At the SevenNet-0+D3(BJ) (machine-learned potential) level, monoclinic Ca2CuF8 (C2/m, #12) (remark: without LO-TO splitting) shows a highest-frequency Γ mode without LO–TO splitting of 530 cm-1.

At the MACE-MPA-0 (machine-learned potential) level, In3PSb2 (Cm) (remark: without LO-TO splitting) shows a highest-frequency Γ mode without LO–TO splitting of 286 cm-1.

At the PBEsol level, Nb4WGe3 (I4/mcm) (remark: without LO-TO splitting) shows a highest-frequency Γ mode without LO–TO splitting of 303 cm-1.

According to PET-OMAD-S (machine-learned potential), tetragonal BaAu2AgGa (I-4m2, #119) (remark: without LO-TO splitting) has a highest-frequency Γ mode without LO–TO splitting of 145 cm-1.

At the PBEsol level, Fe3As (Pm-3m) (remark: without LO-TO splitting) shows a highest-frequency Γ mode without LO–TO splitting of 260 cm-1.

At the Stillinger-Weber (force field) level, rhombohedral ordered Cd0.6Hg0.4Se0.2Te0.8 (R3m, #160) (remark: without LO-TO splitting) shows a highest-frequency Γ mode without LO–TO splitting of 234 cm-1.

According to MACE-MPA-0 (machine-learned potential), orthorhombic YWN2 (Pnma, #62) (remark: without LO-TO splitting) has a highest-frequency Γ mode without LO–TO splitting of 583 cm-1.

At the PBEsol level, IrZnIn2 (P63/mmc) (remark: without LO-TO splitting) shows a highest-frequency Γ mode without LO–TO splitting of 204 cm-1.

According to MACE-MPA-0 (machine-learned potential), orthorhombic Cu2SiSe3 (Cmc21, #36) (remark: without LO-TO splitting) has a highest-frequency Γ mode without LO–TO splitting of 385 cm-1.

At the PBEsol level, rhombohedral MgFe6Ge4 (R-3m, #166) (remark: without LO-TO splitting) shows a highest-frequency Γ mode without LO–TO splitting of 346 cm-1.

At the PBEsol level, monoclinic In3BiSe (P21/m, #11) (remark: without LO-TO splitting) shows a highest-frequency Γ mode without LO–TO splitting of 174 cm-1.

At the PET-MAD-S 1.6 (machine-learned potential) level, rhombohedral Rb3Na2AuSb2 (R-3m, #166) (remark: without LO-TO splitting) shows a highest-frequency Γ mode without LO–TO splitting of 165 cm-1.

At the PET-OMAD-S (machine-learned potential) level, MoRh5Ga4 (P4/mmm) (remark: without LO-TO splitting) shows a highest-frequency Γ mode without LO–TO splitting of 236 cm-1.

According to PBEsol, Ag2GeS2Te (Imm2) (remark: without LO-TO splitting) has a highest-frequency Γ mode without LO–TO splitting of 379 cm-1.

According to PET-MAD-S 1.6 (machine-learned potential), AgCu8 (R-3) (remark: without LO-TO splitting) has a highest-frequency Γ mode without LO–TO splitting of 225 cm-1.

According to MACE-MPA-0 (machine-learned potential), tetragonal SrZnRhSn2 (P4/nmm, #129) (remark: without LO-TO splitting) has a highest-frequency Γ mode without LO–TO splitting of 179 cm-1.

At the PET-OMat-S (machine-learned potential) level, hexagonal Zr4GaPN2 (P-6m2, #187) (remark: without LO-TO splitting) shows a highest-frequency Γ mode without LO–TO splitting of 481 cm-1.

At the PBEsol level, orthorhombic BeZnS2 (Pmn21, #31) (remark: without LO-TO splitting) shows a highest-frequency Γ mode without LO–TO splitting of 588 cm-1.

According to PBEsol, cubic HfTiMoCo (F-43m, #216) (remark: without LO-TO splitting) has a highest-frequency Γ mode without LO–TO splitting of 241 cm-1.

According to PBEsol, cubic ScAgZnAl (F-43m, #216) (remark: without LO-TO splitting) has a highest-frequency Γ mode without LO–TO splitting of 241 cm-1.

According to EAM (force field), tetragonal MoCo2Al (P4/mmm, #123) (remark: doubtful: it relaxed to a cell whose proportions differ from the given one's by over 8%; without LO-TO splitting) has a highest-frequency Γ mode without LO–TO splitting of 282 cm-1.

According to SevenNet-l3i5 (machine-learned potential), monoclinic RbGaP (C2/m, #12) (remark: without LO-TO splitting) has a highest-frequency Γ mode without LO–TO splitting of 271 cm-1.

According to PET-OMat-S (machine-learned potential), trigonal Ni2AgAl3 (P3m1, #156) (remark: without LO-TO splitting) has a highest-frequency Γ mode without LO–TO splitting of 366 cm-1.

According to rigid-ion Morse (force field), orthorhombic magnesium orthogermanate (Pbam, #55) (remark: without LO-TO splitting) has a highest-frequency Γ mode without LO–TO splitting of 858 cm-1. When Mg2GeO4 (Fd-3m) is measured, the highest zone-centre phonon is 777 cm⁻¹ (powder, Raman).

At the PBEsol level, MgPd3P (P21/m) (remark: without LO-TO splitting) shows a highest-frequency Γ mode without LO–TO splitting of 420 cm-1.

According to PBEsol, cubic YScAgZn (F-43m, #216) (remark: without LO-TO splitting) has a highest-frequency Γ mode without LO–TO splitting of 179 cm-1.

At the PET-OMat-S (machine-learned potential) level, monoclinic Pt7Sn3 (C2/m, #12) (remark: without LO-TO splitting) shows a highest-frequency Γ mode without LO–TO splitting of 169 cm-1.

According to PET-OMat-S (machine-learned potential), tetragonal HfPdCuSi2 (I-4m2, #119) (remark: without LO-TO splitting) has a highest-frequency Γ mode without LO–TO splitting of 518 cm-1.

At the PBEsol level, hexagonal Zr6GeSb2 (P-62m, #189) (remark: without LO-TO splitting) shows a highest-frequency Γ mode without LO–TO splitting of 283 cm-1.

According to PBEsol, orthorhombic ordered Rb0.6Li0.4I (Immm, #71) (remark: without LO-TO splitting) has a highest-frequency Γ mode without LO–TO splitting of 307 cm-1.

At the rVV10 level, trigonal Li2PdBr6 (P-31m, #162) (remark: without LO-TO splitting) shows a highest-frequency Γ mode without LO–TO splitting of 270 cm-1.

At the SevenNet-l3i5 (machine-learned potential) level, tetragonal ordered Cd0.25Zn0.75O (I-42m, #121) (remark: without LO-TO splitting) shows a highest-frequency Γ mode without LO–TO splitting of 508 cm-1.